According to PBE+D3(BJ), trigonal SnSSe in P3m1 (on the lattice of GeSSe) (remark: doubtful) has an elastic constant C11 of 184.3 GPa.

At the PBE+D3(BJ) level, thortveitite-type Cd2As2O7 in C2/m shows a mean electron mass of 0.27 m_e.

At the r2SCAN meta-GGA level, monoclinic Y2La4O9 in C2/m (-0.75% biaxial strain in the (001) plane) shows a volume of 15.2 Å³/atom.

At the HSE06 hybrid DFT level, trigonal Ge2VSbTe5 in P3m1 (-1.5% biaxial strain in the (0001) plane) (remark: doubtful: the run may have ended in a false, metastable or unconverged electronic or spin state) shows a largest spin moment on one atom of 2.473 μB.

According to DFT (PBEsol), monoclinic VAlY2O7 in Cm (on the lattice of Y2GaVO7) has a calculated smallest direct gap of 2.842 eV.

According to TPSS, tetragonal Zr2YKO6 in P4/mmm has a mean electron mass of 0.52 m_e.

At the DFT-LDA level, W4S5Se3 in Cm (Cm order with 50% unlike pairs) shows a calculated smallest direct gap of 1.369 eV.

According to DFT (PBEsol), beta-trisilicon tetranitride (at 6 GPa) has a volume of 10.3 Å³/atom. When Si3N4 (P63/m) at ambient pressure is measured, the volume is 10.40 Å³/atom (295 K, diffraction).

According to DFT (PBE), a sheet of Au2FeSiS4 has a net moment of 0.50 μB/atom.

According to DFT-LDA, orthorhombic Ni2Pt in Cmmm has a density of states within about 0.4 eV of the Fermi level of 1.594 states/eV per atom, a spin polarisation near the Fermi level of -32.70 %, a largest spin moment on one atom of 0.568 μB and an energy relative to the I4/mmm order of -38.91 meV/atom.

According to Stillinger-Weber (force field), hexagonal cadmium monosulfide in P6_3mc (on the lattice of CdSe) has a shear modulus (Hill average) of 36.07 GPa, a Young's modulus (Hill average) of 85.23 GPa, an elastic constant C11 of 94.62 GPa, an elastic constant C12 of 21.68 GPa, an elastic constant C13 of 17.57 GPa and an elastic constant C33 of 98.62 GPa. As measured, unstrained CdS (B4 (α-ZnS type), P63mc) has a C33 of 91.83 GPa (300 K). As measured, unstrained CdS (P63mc) has a Young's modulus of 42 GPa and a C13 of 51 GPa. As measured, unstrained CdS (hexagonal, P63mc) has a shear modulus of 15 GPa (polycrystal, 293 K). As measured, unstrained CdS (wurtzite, P63mc) has a C11 of 84.3 GPa and a C12 of 52.08 GPa (single crystal, 300 K, adiabatic).

At the DFT (PBEsol) level, MgCdS2 in R3m (+2% biaxial strain in the (0001) plane, other dimensions held) (remark: without LO-TO splitting) shows a top optical phonon of 317 cm-1.

At the PBE+D3(BJ) level, monoclinic HgCdCl2Br2 in P2_1/m (+0.8% uniaxial strain along [010]) shows a lattice constant a of 6.813 Å, a lattice constant b of 4.002 Å, a lattice constant c of 12.43 Å, a density of 5.413 g/cm³, a mean distance to the nearest neighbour of 2.697 Å and a shortest distance from Cd to its first shell of neighbours of 2.659 Å.

According to HSE06+D3(BJ), monoclinic Ga2In4P3As3 in Cm (+5.4% shear strain between [001] and [010]) has a calculated smallest direct gap of 0.911 eV.

At the DFT (PBE) level, PbHg3SeTe3 in P4/mmm (at 6 GPa) shows a density of states within about 0.2 eV of the Fermi level of 0.383 states/eV per atom.

At the DFT (PBE) level, HfWO5 in I4mm (at 5 GPa) shows a lattice constant a of 5.300 Å, a lattice constant c of 9.389 Å, a density of 5.571 g/cm³, a mean distance to the nearest neighbour of 1.860 Å, a shortest distance from O to its first shell of neighbours of 1.808 Å and a longest distance from O to its first shell of neighbours of 2.000 Å.

At the MACE-MPA-0 (machine-learned potential) level, monoclinic HfZrO4 in P2/c shows a volume of 14.6 Å³/atom.

At the PET-OMat-S (machine-learned potential) level, tetragonal yttrium chromate(V) in I4_1/a shows a volume of 12.1 Å³/atom. Measurements on YCrO4 (I41/amd) find a volume of 13.17 Å³/atom (diffraction).

At the PBE0 level, Al2PAs in P-4m2 (+3% shear strain between [100] and [001]) shows a calculated band gap of 2.63 eV.

According to PET-OMat-S (machine-learned potential), tetragonal Fe2In2CSe in P4mm (-1.6% biaxial strain in the (001) plane) has a volume of 18.2 Å³/atom.

According to DFT (PBEsol), orthorhombic SnIn3 in Pmmn has an energy of formation of 0.01 eV/atom.

According to DFT-LDA, AuLi2AsS4 in P-42m (remark: doubtful: it includes the strain energy of another functional's geometry) has an energy of formation of -0.57 eV/atom.

According to MACE-MPA-0 (machine-learned potential), trigonal CuMg2O3 in P-3m1 has a lowest optical phonon at the zone centre (negative if imaginary) of 43.29 cm⁻¹.

According to HSE06@PBE, monoclinic GaLi3K2O4 in P2_1/c (+1.6% biaxial strain in the (001) plane, other dimensions held) has a calculated smallest direct gap of 4.915 eV.

At the rev-vdW-DF2 level, trigonal VW3S5Se3 in P3m1 (+2% biaxial strain in the (0001) plane) shows a lattice constant a of 3.281 Å, a lattice constant c of 24.89 Å, a density of 7.154 g/cm³, a mean distance to the nearest neighbour of 2.458 Å, a shortest distance from V to its first shell of neighbours of 2.356 Å and a longest distance from V to its first shell of neighbours of 2.511 Å.

At the PET-OMAD-S (machine-learned potential) level, orthorhombic Nb3TaN4 in Pmm2 shows a volume of 10.7 Å³/atom.

At the DFT-LDA level, trigonal Ga2PdSi2 in P-3m1 (on the lattice of PdAl2Si2) shows a mean distance to the nearest neighbour of 2.453 Å and a mean distance from the Ga site to its 7 nearest neighbours of 2.633 Å.

At the MACE-MPA-0 (machine-learned potential) level, cubic rubidium fluoride in F-43m shows a volume of 30.9 Å³/atom. Measurements on RbF (Fm-3m) find a volume of 22.43 Å³/atom (diffraction).

At the r²SCAN+D3(BJ) level, trigonal elemental selenium in P3_121 shows a hole mass (harmonic mean over directions) of 0.396 m_e. Experimentally, it has a hole mass of 1.4 m_e (trigonal, density-of-states).

At the r2SCAN meta-GGA level, rock-salt SnAs in Fm-3m shows a density of states within about 0.2 eV of the Fermi level of 0.321 states/eV per atom and a mean Fermi velocity of 14.62 10⁵ m/s.

According to DFT (PBE), rhombohedral Mg3PbS4 in R3m has a volume of 25.8 Å³/atom.

According to PBE+D3(BJ), monoclinic Mo3TaS6Se2 in Pm (-1% biaxial strain in the (001) plane) has a volume of 17.9 Å³/atom.